PbSnMoO₆ (space group P312, no. 149)
functional: PBEsol
remark: doubtful
direction-averaged optical dielectric constant: 6.551
orientationally averaged refractive index in the long-wavelength limit: 2.559

SrAl₄ (space group I4/mmm, no. 139), (100) plane strained biaxially by +1.6%
functional: PBEsol
remark: without LO-TO splitting
top zone-centre optical mode: 354 cm-1

Al3As2Sb (space group P3m1)
functional: PBEsol
harmonic average of the effective mass of holes over crystal directions: 0.229 m0

NbW₂MoS₈ (space group Pmm2, no. 25)
functional: GFN1-xTB (tight binding)
volume per atom: 17.0 Å³/atom

CsKGe₂Br₆ (space group Pm, no. 6), ε_[100] = -2%, uniaxial
functional: r2SCAN
remark: doubtful
harmonic average of the effective mass of holes over crystal directions: 2.193 m0

GaAl7N8 (space group Pmm2), +0.5% uniaxial strain along [001]
functional: r²SCAN+D4
computed band gap E_g: 3.76 eV

fluorite-type LuH₂, (111) plane strained biaxially by +1%
functional: PBEsol
length of lattice vector a: 4.989 angstrom
ρ_calc: 9.467 g/cc
mean nearest-neighbour (NN) spacing: 2.151 angstrom
distance from lutetium to the closest atom in its first coordination shell: 2.151 angstrom
maximum first-shell Lu–neighbour separation r_max: 2.163 angstrom
strain component in the direction normal to (111): -0.415 %
observed: unstrained LuH2 (fluorite type, Fm-3m): a = 5.033 Å; unstrained LuH2 (fluorite, Fm-3m): density = 9.22 g/cm³

thenardite (Na2SO4) (space group Fddd)
functional: PBE
E_f: -1.83 eV/atom
observed: formation enthalpy = -1388 kJ/mol, or -2.055 eV/atom (α, rhombic, 298 K)

Ag2Na2Cl3Br (space group Pmm2), +0.8% biaxial strain in the (001) plane
functional: PET-OMAD-S (machine-learned potential)
volume per atom: 22.1 Å³/atom

ordered MoSe₁.₂₅Te₀.₇₅ (space group Pm, no. 6), (001) plane strained biaxially by -0.5%
functional: PBE+D3(BJ)
length of lattice vector a: 5.779 angstrom
unit-cell edge length b: 3.343 angstrom
c lattice constant: 13.26 angstrom
ρ_calc: 7.529 g/cc
mean nearest-neighbour (NN) spacing: 2.572 angstrom
distance from molybdenum to the closest atom in its first coordination shell: 2.522 angstrom

wurtzite ZnSe (space group P6₃mc, no. 186), (10-10) plane strained biaxially by +2.4%
functional: LDA
volume per atom: 22.1 Å³/atom
observed: unstrained ZnSe (P63mc): volume = 22.39 Å³/atom (diffraction)

Ag5InSnSb (space group Pmm2), +1.5% biaxial strain in the (001) plane
functional: SCAN
computed band gap E_g: 0.00 eV

Ba₃IrMn₂O₉ (space group R3m, no. 160)
functional: PBE
remark: doubtful
N(E) within ~0.4 eV of E_F: 0.299 states/eV per atom
spin polarisation in the vicinity of the Fermi level: -47.87 %

ordered Ta₀.₇₅Nb₀.₂₅C (space group Cmmm, no. 65)
functional: MACE-MPA-0 (machine-learned potential)
volume per atom: 11.3 Å³/atom

BaCoV₃O₁₀ (space group P-1, no. 2)
functional: r2SCAN
maximum atom-resolved spin moment: 2.880 μB

ordered Ge₀.₂Si₀.₈C (space group I-4m2, no. 119), keeping the SnSi₄C₅ lattice
functional: GFN1-xTB (tight binding)
CBM effective mass: 0.43 m0

Cu₂AuAg (space group Pmm2, no. 25), (001) plane strained biaxially by -0.5%
functional: LDA (VWN)
N(E) within ~0.2 eV of E_F: 0.279 states/eV per atom

MnBiGaTe₄, atomically thin sheet
functional: PBE
remark: doubtful
electron work function: 4.91 eV

ordered Ta₀.₅Nb₀.₅C (space group R-3m, no. 166), ε_[11-20] = +3%, uniaxial
functional: PBEsol
mean transverse strain ε_trans: -0.703 %

ScAl3C3 (space group P63/mmc), +1.5% biaxial strain in the (0001) plane
functional: HSEsol
computed E_g (direct): 2.264 eV

GdScO3 (space group Pnma), +3% biaxial strain in the (001) plane
functional: rigid-ion Morse (force field)
volume per atom: 13.1 Å³/atom
observed: unstrained GdScO3 (Pnma): volume = 12.47 Å³/atom (diffraction)

Rb2AgSb (space group Cmcm), +1.6% biaxial strain in the (100) plane
functional: HSE06@PBE
computed E_g (direct): 1.845 eV

HgSnNAs (space group P3m1)
functional: PET-OMAD-S (machine-learned potential)
Voigt–Reuss–Hill shear modulus: 26.68 GPa
polycrystalline Young's modulus (Hill): 70.56 GPa
elastic modulus C11: 115.0 GPa
elastic modulus C12: 50.95 GPa
elastic modulus C13: 34.55 GPa
elastic modulus C33: 126.1 GPa

Mo₅RuAl₂ (space group P-4m2, no. 115), (110) plane strained biaxially by -0.8%
functional: SevenNet-0 (machine-learned potential)
volume per atom: 15.2 Å³/atom

CoCuIn₂ (space group P-6m2, no. 187), at 6 gigapascals
functional: PBEsol
volume per atom: 15.5 Å³/atom

Ir₃Si (space group Pm-3m, no. 221), keeping the Ni₃Si lattice
functional: PET-OMat-S (machine-learned potential)
remark: without LO-TO splitting
top zone-centre optical mode: 417 cm-1

Ba₃ZrTi₂O₉ (space group Amm2, no. 38), (100) plane strained biaxially by +3%
functional: WC
harmonic average of the effective mass of holes over crystal directions: 1.443 m0

TaZrN (space group P4/nmm), on the lattice of TaMoN
functional: PBEsol
mean nearest-neighbour (NN) spacing: 2.101 angstrom
average distance from the Zr site to its first coordination shell: 2.151 angstrom

ordered WSe₀.₅Te₁.₅ (space group P3m1, no. 156), at 6 gigapascals
functional: PBE+D3(BJ)
volume per atom: 21.2 Å³/atom

AgAlSSe (space group R3m, no. 160)
functional: LDA
min. optical phonon freq. at Γ (imag. as negative): 43.23 cm-1

LuBa₂Cu₃O₆ (space group P4/mmm, no. 123), (001) plane strained biaxially by -0.8%
functional: r2SCAN
volume per atom: 14.4 Å³/atom
observed: unstrained LuBa2Cu3O6 (P4/mmm): volume = 14.55 Å³/atom (diffraction)

YSc₃InN₅ (space group R3m, no. 160), (0001) plane strained biaxially by +3.6%
functional: PBEsol
strain component in the direction normal to (0001): -1.875 %